DFT results

DFT-HSE06 gives delafossite AgInO2 in R-3m (+0.8% biaxial strain in the (11-20) plane) a calculated band gap Eg of 1.58 eV. As measured, AgInO2 (R-3m) has an optical gap of 2.1 eV (from a Tauc plot, at an unstated temperature, by diffuse reflectance, on a powder).
DFT (LDA) predicts that galena (PbS) (+3% axial strain in the [110] direction) has a calculated band gap Eg of 0.00 eV. In experiments on unstrained PbS (Fm-3m), the band gap is 0.41 eV (powder, diffuse reflectance).
SevenNet-l3i5 (machine-learned potential) gives BaPb2SnTe4 in P2/m, #10 a polycrystalline shear modulus in the Voigt-Reuss-Hill approximation of 17.09 GPa, an E_VRH of 43.50 GPa, a Poisson's ratio νH in the Hill approximation of 0.273, a longitudinal wave velocity of the polycrystalline aggregate of 2.877 km s⁻¹, a polycrystalline transverse sound velocity of 1.609 km s⁻¹ and a Debye temperature from elastic constants of 159.8 K.
DFT-PBEsol gives Sc3BiAs4O16 in P2, #3 a direction-averaged optical dielectric constant of 4.860 and a zero-frequency electronic refractive index (directional average) of 2.205.
HSE06+D3 predicts that HfZr3Cl8 in R3m, #160 has a calculated Eg^dir of 1.502 eV.
r²SCAN50 gives InGa4P3Sb2 in R3m, #160 (ε_biax = -1.5% in the (0001) plane) an average volume per atom of 23.4 A^3/atom.
rVV10 predicts that MoSnS2Se2 in P-6m2, #187 (remark: doubtful: it relaxed to a cell whose proportions differ from the given one's by over 8%) has a near-Fermi-level density of states (DOS, window half-width ≈ 0.2 eV) of 0.357 states/eV per atom, a polycrystalline shear modulus in the Voigt-Reuss-Hill approximation of 10.83 GPa, an E_VRH of 30.02 GPa, a C11 of 100.5 GPa, a C12 of 48.56 GPa and a C13 of 20.10 GPa.
RS-DDH gives ZnTeO4 in P2/c, #13 a calculated band gap Eg of 3.46 eV.
HISS predicts that wurtzite BeO in P63mc (+1% uniaxial strain along [1-100]) has a calculated Eg^dir of 10.76 eV. In the lab, unstrained BeO (P63mc) shows a band gap of 10.6 eV.
DFT-r2SCAN gives WPt2Al in P4/mmm, #123 a bulk modulus B of 259 GPa.
PET-OMat-S (machine-learned potential) gives Ti4TaCo3 in P4/mmm, #123 an average volume per atom of 14.3 A^3/atom.
r²SCAN+rVV10 predicts that Ca4GeTe5 in I4/mmm has an average volume per atom of 30.9 A^3/atom.